* orthorhombic CuVTeSe (Pmm2, #25): PBE+U magnetization M 0.5 μB per atom
* orthorhombic TiTaO₄ (Pnc2, #30), using the ScTaO₄ cell parameters: PBE magnetization M 0.2 μB per atom
* cubic FeRhAl₂ (Fm-3m, #225), using the LiRhAl₂ cell parameters: r²SCAN (remark: doubtful) magnetization M 0.2 μB per atom
* Ruddlesden-Popper Ca₂MnO₄ (I4₁/acd, #142): r²SCAN magnetization M 0.0 μB per atom
* cubic FeIr₃ (Pm-3m, #221): PBE (remark: not the ground state) magnetization M 0.8 μB per atom
* orthorhombic CrTaO₄ (Pmn2₁, #31), AFM, alternating (001) planes: vdW-DF-C09 magnetization M 0.0 μB per atom
* Ba2PrSbO6 (Fm-3m): PBEsol magnetization M 0.2 μB per atom
* orthorhombic Y₃Mn₂Tl₄Ga₅ (Immm, #71): PBE magnetization M 0.0 μB per atom
* orthorhombic Co₂RuO₄ (Imma, #74): PBEsol magnetization M 0.4 μB per atom
* cubic Pb₂TiMnO₆ (Fm-3m, #225): LDA (remark: not the ground state) magnetization M 0.3 μB per atom
* rutile VO₂ (P4₂/mnm, #136): RPBE magnetization M 0.3 μB per atom
* CrCuSeTe (P3m1): PBEsol magnetization M 0.8 μB per atom
* hexagonal W₂TaReS₈ (P-6m2, #187): r²SCAN+D3(BJ) magnetization M 0.1 μB per atom
* hexagonal FeN (P6₃/mmc, #194): r²SCAN+rVV10 magnetization M 0.9 μB per atom
* trigonal CoCu (P3m1, #156), +0.75% (0001) biaxial strain: r²SCAN magnetization M 0.9 μB per atom
* cubic Ce₃In (Pm-3m, #221): PBEsol magnetization M 0.5 μB per atom
* monoclinic Co₄B₃ (C2/c, #15), at a pressure of 5 GPa: PBEsol magnetization M 0.1 μB per atom
* VMoSSe3 (P3m1), on the lattice of TaMoSSe3: LDA magnetization M 0.1 μB per atom
* tetragonal EuSnO₂S (P4/mmm, #123): PBEsol magnetization M 1.4 μB per atom
* rhombohedral Ni₂HfTiO₆ (R3, #146), -0.8% (0001) biaxial strain: r²SCAN magnetization M 0.4 μB per atom
* MnPtNiIn (F-43m): revTPSS magnetization M 1.1 μB per atom
* Fe3NiSi (P213), +1.2% biaxial strain in the (001) plane: PBEsol magnetization M 1.3 μB per atom
* tetragonal CrCo₃Tl₂Se₄ (P-4m2, #115): rev-vdW-DF2 (remark: doubtful) magnetization M 0.4 μB per atom
* Zr2V3C2N3 (I4mm), on the lattice of Zr2Nb3C2N3: LDA magnetization M 0.0 μB per atom
* tetragonal MnFe₂Sn (P4/mmm, #123), using the MnFe₂Al cell parameters: PBEsol magnetization M 0.2 μB per atom; vs experiment: unstrained MnFe2Sn (P63/mmc): saturation moment per atom = 1.468 μB (polycrystal, 10 K)
* rhombohedral MnNiCr₂O₆ (R3, #146): PBE+U magnetization M 1.1 μB per atom
* monoclinic MnFeCo₂Ni₄ (C2/m, #12): PBEsol magnetization M 1.3 μB per atom
* Mn3CuAs2 (P4mm), +1.2% uniaxial strain along [110]: LDA magnetization M 1.2 μB per atom
* orthorhombic VTiO₄ (Cmmm, #65), using the GeTiO₄ cell parameters: revPBE magnetization M 0.2 μB per atom
* SrEu (Cmmm): PBE magnetization M 0.0 μB per atom
* monoclinic Mn₂FeO₃ (P2/m, #10), -2.25% (001) biaxial strain: PBE magnetization M 2.2 μB per atom
* monoclinic NiPS₃ (C2/m, #12): r²SCAN+rVV10 magnetization M 0.0 μB per atom